ordered Hg0.5Zn0.5S in P3m1 (pressure: 6 GPa) was studied in SevenNet-l3i5+D3(BJ) (machine-learned potential), where its mean atomic volume equals 20.9 Å³/atom.
Within DFT-LDA, N2 Sc1 Y1 in I41/amd is found to have a mean atomic volume of 12.5 Å³/atom.
Within r2SCAN meta-GGA, zinc-blende GaAs in F-43m is found to have a mean atomic volume of 22.8 Å³/atom. Experiment gives GaAs (F-43m) a volume of 22.59 Å³/atom (diffraction).
Cd1 S2 Sn1 in P4/mmm (+2% axial strain in the [100] direction) was studied in DFT (PBEsol), where its mean atomic volume equals 21.7 Å³/atom.
Cu1 K1 S4 Y2 in Cmcm (under biaxial strain of -1% in the (001) plane) was studied in DFT (PBEsol), where its mean atomic volume equals 21.6 Å³/atom. Measurements on unstrained Cu1 K1 S4 Y2 (Cmcm) find a volume of 22.50 Å³/atom (diffraction).
ordered Ba0.5Ca0.5FCl in P4mm (+1.6% axial strain in the [001] direction) was studied in SevenNet-0 (machine-learned potential), where its mean atomic volume equals 21.0 Å³/atom.
Within DFT (PBEsol), Ba2 Ga1 O6 Ta1 in P4/mmm (under biaxial strain of +1.2% in the (100) plane) is found to have a mean atomic volume of 13.3 Å³/atom.
MgHfFe2Pt2 in Imm2 (-1% biaxial strain in the (001) plane) was studied in DFT (PBE), where its mean atomic volume equals 15.6 Å³/atom.
Ni2 Pd1 Si8 Ti1 in Cmmm was studied in PET-OMat-S (machine-learned potential), where its mean atomic volume equals 14.9 Å³/atom.
Within PBE+D3(BJ), hexagonal Sb2Te in P-3m1 (under biaxial strain of +0.5% in the (0001) plane) is found to have a mean atomic volume of 30.9 Å³/atom.
Within PBE+D3, Cs2SnI6 double perovskite (under biaxial strain of +1% in the (110) plane) is found to have a mean atomic volume of 48.0 Å³/atom. Measurements on unstrained Cs2SnI6 (Fm-3m) find a volume of 43.67 Å³/atom (293 K, diffraction).
Within r2SCAN+D3(BJ), Bi1 Cl2 Cu1 Se1 in Cmcm (under biaxial strain of +1.6% in the (001) plane) is found to have a mean atomic volume of 23.1 Å³/atom.
Within EAM (force field), η2-AlCu in C2/m (+1.2% biaxial strain in the (100) plane) is found to have a mean atomic volume of 13.6 Å³/atom. Experimentally, unstrained AlCu (C2/m) has a volume of 14.03 Å³/atom (diffraction).
Ba2 In1 O6 P1 in P4/mmm was studied in PET-OMat-S (machine-learned potential), where its mean atomic volume equals 13.8 Å³/atom.
TiOBr2 in P4/mmm was studied in DFT (PBE), where its mean atomic volume equals 25.0 Å³/atom.
Al5Sb4As in R3m was studied in PBE+D3(BJ), where its mean atomic volume equals 27.9 Å³/atom.
Ba1 Mn2 Sb2 in I4/mmm was studied in DFT (PBEsol), where its mean atomic volume equals 25.3 Å³/atom.
Ni3Ga in Fm-3m was studied in DFT (PBEsol), where its mean atomic volume equals 11.0 Å³/atom.
O4 Ta1 W1 in P-6m2 was studied in rev-vdW-DF2, where its mean atomic volume equals 12.0 Å³/atom.
Within GFN1-xTB (tight binding), Ga5AlP5As in Cm is found to have a mean atomic volume of 23.6 Å³/atom.
Within SevenNet-l3i5 (machine-learned potential), BaNiSe2 in R-3m (+1% biaxial strain in the (0001) plane) is found to have a mean atomic volume of 24.7 Å³/atom.
Ni2 Si2 Y1 in I4/mmm (pressure: 2 GPa) was studied in DFT (PBEsol), where its mean atomic volume equals 14.4 Å³/atom. Measurements on Ni2 Si2 Y1 (I4/mmm) at ambient pressure find a volume of 14.97 Å³/atom (diffraction).
SrAg4AsSb in R3m was studied in PET-OMAD-S (machine-learned potential), where its mean atomic volume equals 21.2 Å³/atom.
Within DFT (PBE), Ge2 Ir1 Ni1 Pd2 in P-4m2 is found to have a mean atomic volume of 14.9 Å³/atom.
Mg4S2SeTe in Imma (Imma order with 46% unlike pairs) was studied in DFT (PBEsol), where its mean atomic volume equals 20.1 Å³/atom.
InB5N6 in R32 was studied in PBE+D3(BJ), where its mean atomic volume equals 10.0 Å³/atom.
C15 SrPd2 was studied in r2SCAN meta-GGA, where its mean atomic volume equals 20.3 Å³/atom. Experimentally, it has a volume of 19.97 Å³/atom (diffraction).
Within MACE-MPA-0+D3(BJ) (machine-learned potential), ordered HfS0.5Se1.5 in P3m1 is found to have a mean atomic volume of 23.3 Å³/atom.
alpha-cristobalite-like CO2 in P41212 was studied in PET-OMat-S (machine-learned potential), where its mean atomic volume equals 7.8 Å³/atom. Measurements on CO2 (Pa-3) find a volume of 14.82 Å³/atom (150 K, diffraction).
Within PBEsol+D3, wurtzite AlN in P63mc is found to have a mean atomic volume of 10.4 Å³/atom. Experiment gives it a volume of 10.43 Å³/atom (diffraction).
Within SevenNet-0 (machine-learned potential), BaNiO3-type BaZrSe3 is found to have a mean atomic volume of 29.2 Å³/atom.
Within rSCAN, Au in Fm-3m is found to have a mean atomic volume of 17.7 Å³/atom. As measured, Au (Fm-3m) has a volume of 16.88 Å³/atom (293 K, diffraction).